First-principles data

According to r2SCAN, a Cd dopant on a Cu site (next to 4 Cu, 2 Fe and 8 Hf) in Hf4FeCu3 [#47] (1 of 12 replaced) (remark: doubtful: the cells may differ in a second way, such as a distortion that only some of them made, so their differences needn't come from the stated change) has a D(E) averaged from about 0.4 eV below to about 0.4 eV above E_F of 0.711 states/eV per atom.
At the PBEsol level, Si substituting for N (site 4 of 5) in RbCN5O2 [P1] (1 in 20) (remark: doubtful: it relaxed to a cell whose proportions differ from the given one's by over 8%) shows a total magnetic moment per cell of 1 Bohr magnetons and a largest local magnetic moment (spin contribution) of 0.349 Bohr magnetons.
At the HSE06 level, a (110) slab of Rb2PdCl3I [#38] (slab thickness = 6.2 Å) shows a theoretical energy band gap of 2.81 eV.
According to PBEsol, a neutral interstitial He atom in MgRh4Al3 [#123] (simulation box of 32 atoms) has a D(E) averaged from about 0.4 eV below to about 0.4 eV above E_F of 0.203 states/eV per atom.
At the LDA level, a (010) slab of Ca3Ni2Ga4 [#12] (slab thickness = 4.3 Å) shows an E_vac − E_F of 3.04 eV.
At the LDA level, the neutral Se self-interstitial in La5GeSe4 [#87] (simulation box of 30 atoms) shows a D(E) averaged from about 0.4 eV below to about 0.4 eV above E_F of 0.395 states/eV per atom.
According to PBEsol, the (100) surface of SrMgAgSn2 [I-4m2] (6.9 Å film) has a D(E) averaged from about 0.2 eV below to about 0.2 eV above E_F of 0.474 states/eV per atom.
According to LDA, neutral antisite As on the Ga sublattice (next to 4 Sb) in Ga2Al5As2Sb5 [#160] (simulation box of 42 atoms) has a total magnetic moment per cell of 0.014 Bohr magnetons and a largest local magnetic moment (spin contribution) of 0.001 Bohr magnetons.
At the PBEsol level, MoIr3 [#194] shows a lattice parameter a of 5.481 Å and a cell parameter along the c axis of 4.370 Å. When it is measured, a = 5.487, c = 4.385 Å (polycrystal, X-ray powder diffraction).
At the HSE06 level, Pd2Zn5 [P4/mbm] shows a D(E) averaged from about 0.4 eV below to about 0.4 eV above E_F of 0.293 states/eV per atom.
According to r2SCAN, an In substitutional in Te [#221] (1 of 64 replaced) has a D(E) averaged from about 0.4 eV below to about 0.4 eV above E_F of 0.566 states/eV per atom.
According to PBEsol, a (110) slab of MnCoGa [#107] (slab thickness = 4.2 Å) has a magnetic moment of 1.39 Bohr magnetons per atom.
At the r2SCAN level, Y5PdAl4 [#123] shows a theoretical energy band gap of 0.00 eV.
At the LDA level, a neutral interstitial O atom in RbHgTlCl6 [#149] (27 atoms per supercell, pure elements as reference) (remark: doubtful: it includes the strain energy of another functional's geometry) shows a formation energy of 0.21 eV.
At the r2SCAN+rVV10 level, a (100) slab of BeZn2Te3 [#44] (slab thickness = 4.2 Å) shows an E_vac − E_CBM of 2.88 eV.
According to r2SCAN, the neutral Cr vacancy in La2Cr2CSi2 [#139] (simulation box of 35 atoms) has a D(E) averaged from about 0.4 eV below to about 0.4 eV above E_F of 0.618 states/eV per atom.
According to optB88-vdW, an Ag dopant on a Mg site in CaMg2Ir [#63] (1 of 16 replaced) (remark: doubtful: it includes the strain energy of another functional's geometry) has an energy of substitution of 0.46 eV.
At the MACE-MPA-0+D3(BJ) (machine-learned potential) level, Sc2SbAsO6 [#6] shows a ΔH_mix relative to ScAsO3 (R3m) and ScSbO3 (R3m) of 5.459 meV atom⁻¹.
At the AM05 level, a (100) slab of Co5Cu2 [#71] (slab thickness = 3.7 Å) shows a magnetic moment of 1.28 Bohr magnetons per atom.
At the PET-OMat-S (machine-learned potential) level, Fe6AlGa [Amm2] shows a ΔH_mix relative to Fe3Ga (P63/mmc) and Fe3Al (P63/mmc) of 2.502 meV atom⁻¹.
At the AM05 level, Mn3B2 [#127] shows a D(E) averaged from about 0.2 eV below to about 0.2 eV above E_F of 0.867 states/eV per atom, a spin polarization ratio near the Fermi energy of 30.32 % and a largest local magnetic moment (spin contribution) of 1.260 Bohr magnetons.
At the PBEsol level, the (11-20) surface of Zr4Sb2AsP [P-3m1] (5.7 Å film) shows a surface energy γ of 1.64 J m-2.
At the r2SCAN+D3(BJ)-ATM level, a neutral interstitial H atom in ordered Cs0.5Rb0.5Cd0.5Hg0.5Sb [#156] (24 atoms per supercell, pure elements as reference) (remark: doubtful: it includes the strain energy of another functional's geometry) shows a formation energy of 0.95 eV.
According to sX-LDA, a (11-20) slab of CsHSe [#160] (slab thickness = 16.8 Å) has an IP of 4.95 eV.
According to PBEsol, Ru3Rh3Co2 [#166] has a magnetic moment of 0.41 Bohr magnetons per atom.
According to LDA, Li3YAs2 [#164] (remark: doubtful: it includes the strain energy of another functional's geometry) has a formation enthalpy of -1.06 eV/atom.
At the HSE06 level, a Se dopant on a S site in SnS [#11] (1 of 16 replaced) (remark: doubtful: it includes the strain energy of another functional's geometry) shows an energy of substitution of 0.04 eV.
According to PET-OMat-S (machine-learned potential), Ti9AlGa5 [Cm] has a G_VRH of 39.32 GPa, an E_VRH of 105.8 GPa, a maximum zone-centre vibrational frequency of the computational cell of 326.1 cm^-1, a ΔH_mix relative to Ti3Al2 (R-3m) and Ti3Ga2 (R-3m) of -0.680 meV atom⁻¹, an isotropic Poisson ratio (VRH) of 0.345 and a longitudinal wave speed c_L in a polycrystal of 5.513 km s⁻¹.
According to LDA, RhPtPd2Ga2 [#26] has a D(E) averaged from about 0.4 eV below to about 0.4 eV above E_F of 0.488 states/eV per atom.
According to HSE06, neutral antisite Cu on the Ti sublattice in TiCu2Ge [#123] (simulation box of 32 atoms) has a D(E) averaged from about 0.4 eV below to about 0.4 eV above E_F of 0.381 states/eV per atom.
At the r2SCAN level, a (010) slab of Sr3As2 [#71] (slab thickness = 11.9 Å) shows a surface energy γ of 0.45 J m-2.
According to HSE06, Ca2SnO4 [Pbam] has a theoretical width of the largest electronic gap close to E_F of 4.498 eV and a theoretical occupied-unoccupied gap of 4.498 eV. In experiments on Ca2SnO4 (Pbam), the band gap is 5.05 eV.